crystal, symmetry, case, theory, remark, result, observed
Cr1 Mo5 Si2, "P4̄m2, No. 115", -, PBEsol, doubtful: it includes the strain energy of another functional's geometry, formation energy referenced to the Pm3̄n phases of Cr₃Si and Mo₃Si 31.84 meV per atom, -
Ge3 Sn1, "P3m1, No. 156", "neutral Ge vacancy (next to 4 Ge), periodic cell with 36 atoms", r2SCAN, -, average nearest-neighbor outward relaxation at the defect site -0.594 Å; displacement d_max of the most displaced host atom 2.170 Å, -
Ag2 Ge1 S3, "Cmc2₁, No. 36", -, r2SCAN, -, mean atomic volume 22.4 Å^3/atom, volume = 22.06 Å³/atom (diffraction)
Mo1 S1 Se3 W1, "P3m1, No. 156", "Ta replacing W (next to 3 S and 3 Se), 1 out of 6", PET-OMat-S+D3(BJ) (machine-learned potential), -, energy of substitution -0.84 eV, -
C3 Nb1 Ta1 V1, "Imm2, No. 44", -, PET-OMat-S (machine-learned potential), -, bulk modulus K 286 GPa, -
rock-salt KBr, "Fm3̄m, No. 225", -, r2SCAN, -, average ε∞ 2.446; orientationally averaged refractive index in the long-wavelength limit 1.564; extraordinary minus ordinary refractive index 0.000, "electronic permittivity = 2.33 (rock-salt, square of optical refractive index), refractive index = 1.56 (at 632 nm)"
Al1 B1 Sb2, "R3m, No. 160", "Ge replacing B, 1 out of 7", PBE, -, energy of substitution -0.97 eV, -
Pb3CdSeTe3, Pmmm, -, r2SCAN, -, calculated band-gap energy 0.00 eV, -
C1 Ge3 Si4, "P4̄3m, No. 215", -, GFN1-xTB (tight binding), -, density of electronic states g(E) within roughly 0.4 eV on either side of the Fermi level 0.168 states/eV per atom; shear modulus (VRH average) 46.68 GPa; E_VRH 121.1 GPa; formation energy referenced to the F4̄3m phases of SiGe and SiC 138.2 meV per atom; Poisson's ratio (Voigt–Reuss–Hill average) 0.297; empirical Vickers hardness estimate 7.049 GPa, -
Ge2 Sn1, "P3m1, No. 156", "neutral Ge vacancy (next to 4 Ge), Ge-rich environment, 24 atoms per supercell", PBEsol, doubtful: it includes the strain energy of another functional's geometry, E_f 1.76 eV, -
Co1 Cu2 Ni1, "Pmm2, No. 25", -, PBE, -, mean atomic volume 11.4 Å^3/atom, -
As3 Ga1 In2(100) slab, "Imm2, No. 44", 6.4 Å slab, PBE, -, specific surface energy 0.50 J/m2, -
Ge5 N8 Si1, "Pm, No. 6", "neutral Ge vacancy (site 2 of 5), 28-atom supercell, elemental reference states", SevenNet-l3i5 (machine-learned potential), -, E_f 9.05 eV, -
Mg2 O3 Zn1(100) slab, "C2/m, No. 12", 12.8 Å slab, HSE06@PBE, -, ionization energy 6.57 eV, -
Ge1 Pb1 S1 Se1(100) slab, "Pmn2₁, No. 31", 10.2 Å slab, HSE06, -, ionization energy 4.62 eV, -
rock-salt NbC, Fm-3m, "(001) surface, 17.9 Å film", RPBE, -, vacuum work function 3.54 eV, NbC (Fm-3m): work function = 3.8 eV
Ga1 In5 S2 Se4, "Cm, No. 8", "2D form, 1L", rev-vdW-DF2, doubtful, ionization energy 6.19 eV, -
cubic GaSb(110) slab, -, 17.1 Å slab, LDA, -, mean distance to the closest neighbouring atom 2.615 Å; geometric slab thickness excluding atomic radii 15.54 Å; shortest interatomic distance 2.598 Å, -
HfZrC2, P4/mmm, "O substituting for C (next to 2 Hf and 4 Zr), 25% O", r2SCAN, -, lattice parameter a 3.274 Å; c lattice constant 4.671 Å; average bond length at the dopant site (6 nearest neighbors) 2.353 Å; change in cell volume per atom -1.909 %, -
Ga2 Nb1 Sc1, -, "slab cut parallel to the (110) plane, thickness ≈ 8 Å, Hf substituted for the outermost Nb", optB88-vdW, -, density of electronic states g(E) within roughly 0.2 eV on either side of the Fermi level 0.788 states/eV per atom, -
Mo4 Nb3(001) slab, "C2/m, No. 12", 14.2 Å slab, PBE, -, mean distance to the closest neighbouring atom 2.713 Å; geometric slab thickness excluding atomic radii 12.85 Å; shortest interatomic distance 2.670 Å, -
TiSb2, -, "(101) film, about 11 Å thick, with Sn for the outermost Sb", PBEsol, -, density of electronic states g(E) within roughly 0.2 eV on either side of the Fermi level 0.652 states/eV per atom, -
C1 Ca3 O1, "Pm3̄m, No. 221", -, HSEsol, -, calculated band-gap energy 0.84 eV, -
Al5P2As3, R3m, "neutral As-on-P antisite (site 1 of 2), 40-atom cell, from the pure elements", r2SCAN, -, E_f 0.21 eV, -
Na2 Nb1 O6 Ta1, "C2, No. 5", -, PBE, -, hole conductivity effective mass (directional harmonic mean) 2.485 mₑ, -
TiSi3C4, R3m, "neutral H interstitial, 32-atom cell, from the pure elements", PBE, doubtful: it includes the strain energy of another functional's geometry, E_f 0.81 eV, -
S2 Se2 Ti1 Zr1, "P3̄m1, No. 164", "P replacing Se, dopant: P, 12.5%", PBE+D3(BJ), -, lattice parameter a 3.551 Å; c lattice constant 11.49 Å; average bond length at the dopant site (3 nearest neighbors) 2.433 Å; change in cell volume per atom -1.490 %, -
Cu1 Si4 Ti2 Zn1, "P4̄m2, No. 115", "Ta replacing Ti, dopant: Ta, 12.5%", PBEsol, -, density of electronic states g(E) within roughly 0.4 eV on either side of the Fermi level 0.229 states/eV per atom, -
Au3 Pt1(010) slab, "C2/m, No. 12", 7.1 Å slab, PBEsol, -, vacuum work function 5.16 eV, -
In3GaTe4, I-42m, -, PBE, -, formation energy from the elements -0.32 eV atom⁻¹, -
Ge1 Si1 Ti2, "P2/m, No. 10", "+1.5% biaxial strain in the (001) plane, indexed on the ordered cell", LDA, -, density of electronic states g(E) within roughly 0.4 eV on either side of the Fermi level 0.638 states/eV per atom, -
Al2 Au1 Cu1(001) slab, "P2₁/m, No. 11", 18.9 Å slab, LDA, -, calculated band-gap energy 0.00 eV, -